[rev-vdW-DF2] WMo3Se6Te2 (P3m1), +2% uniaxial strain along [1-100], other dimensions held: calculated direct gap E_g,dir = 0.937 eV
[HSE] trigonal ordered Ti₀.₅Zr₀.₅S₂ (P3m1, trigonal), -1.5% uniaxial strain along [11-20]: calculated direct gap E_g,dir = 1.173 eV
[revPBE] orthorhombic TiBaO₃ (Amm2, orthorhombic), at 4 GPa: calculated direct gap E_g,dir = 2.753 eV; vs experiment: TiBaO3 (tetragonal, P4mm) at ambient pressure: smallest direct gap 3.05 eV (single crystal, 298 K, from k^2 extrapolation, optical absorption edge)
[HSE06@PBE] vacancy-ordered double perovskite PtK₂I₆ (Fm3̄m, cubic): calculated direct gap E_g,dir = 1.055 eV; vs experiment: PtK2I6 (P4/mnc): optical gap 1.36 eV (powder)
[HSE06@PBE] cubic TlNaGeF₆ (F4̄3m, cubic): calculated direct gap E_g,dir = 6.513 eV
[DFT-LDA] w-BN: calculated direct gap E_g,dir = 8.351 eV; vs experiment: BN (hexagonal (h-BN), P63/mmc): smallest direct gap 6.45 eV (film, doped, 300 K, photocurrent excitation spectroscopy)
[HSE06@PBE] monoclinic ordered Li₄Sr₀.₅Ca₀.₅B₂O₆ (P2/m, monoclinic), +3% shear strain between [001] and [010]: calculated direct gap E_g,dir = 6.256 eV
[GGA-PBE] InAlO3 (I4/mcm): calculated direct gap E_g,dir = 0.755 eV